DFT results

1. Zr<sub>3</sub>SSe<sub>3</sub>Te<sub>2</sub> [P3m1]: r2SCAN+SOC density of states within about 0.2 eV of the Fermi level 0.196 states/eV per atom
2. potassium palladium sulfide K<sub>2</sub>PdS<sub>3</sub> [C2/m]: r²SCAN formation energy -0.8 eV/atom
3. lithium vanadium nitride LiVN<sub>2</sub> [I-42d]: GGA-PBEsol volume 11 Å³/atom
4. Ga4TeS3 [P3m1], -2.25% biaxial strain in the (0001) plane, other dimensions held: vdW-DF2 lowest optical phonon at the zone centre (negative if imaginary) 12.21 cm⁻¹
5. ordered Hg<sub>0.75</sub>Mg<sub>0.25</sub>Se [R3m]: GGA-PBEsol lowest optical phonon at the zone centre (negative if imaginary) 19.15 cm⁻¹
6. MgVO2 [C2/m], +1% uniaxial strain along [100]: HSE longest distance from Mg to its first shell of neighbours 2.104 Å, mean transverse strain -0.209 %
7. Sr2IrRhN2 [Pmmm]: LDA density of states within about 0.2 eV of the Fermi level 0.353 states/eV per atom
8. cesium thallium tin fluoride CsTlSnF<sub>6</sub> [P312]: HSE computed smallest direct gap 6.254 eV
9. wolframite-type ScNbO4 [P2/c], +3% biaxial strain in the (001) plane: r2SCAN0 computed smallest direct gap 6.229 eV; vs experiment: unstrained ScNbO4 (monoclinic wolframite-type, P2/c): band gap = 4.8 eV (powder, UV-vis diffuse reflectance)
10. Sr2Se3 [I41md], at 4 GPa: HSE volume 26 Å³/atom
11. beryllium zinc sulfide BeZn<sub>3</sub>S<sub>4</sub> [P-43m]: PBEsol+D3(BJ) mean electron effective mass 0.26 m_e
12. CaZnTa<sub>2</sub>N<sub>2</sub>O<sub>4</sub> [I-42m]: MACE-MPA-0+D3(BJ) (machine-learned potential) highest zone-centre vibration of the computed cell 950.9 cm⁻¹